Crystal & Space group & System & Functional & Result & measured \\
\hline
delafossite cuprous ferrite & - & - & r2SCAN+U & volume 11.5 Å³/atom & volume = 11.41 Å³/atom (diffraction) \\
rock-salt quicklime & Fm-3m & - & r2SCAN & calculated least direct gap 4.58 eV & smallest direct gap = 7.08 eV (assigned to Γ though others put the least direct gap at X, at an unstated temperature) \\
Al2O5V & Cmcm & bands: r2scan, kelvin: 600 & r2SCAN+DMFT on the frontier bands at 600 K & instantaneous local moment along one axis by DMFT on the frontier bands 1 μB & - \\
AsLi2NaO4 & Pmn21 & - & r2SCAN & net moment 0.00 μB/atom & - \\
Ge5Mn12 (20-25) surface & R32 & - & r2SCAN & surface energy 1.35 J/m2 & - \\
ordered CoGa0.5Al0.5 & Fm-3m & - & r2SCAN & magnetisation μ0M in r2SCAN 0.00 T & - \\
zircon-type ZrSiO4 & - & - & HSE06 & net moment 0.00 μB/atom & - \\
Br2Ca3Si & Immm & - & r2SCAN+rVV10 & shear modulus 20 GPa; Young's modulus 50 GPa & - \\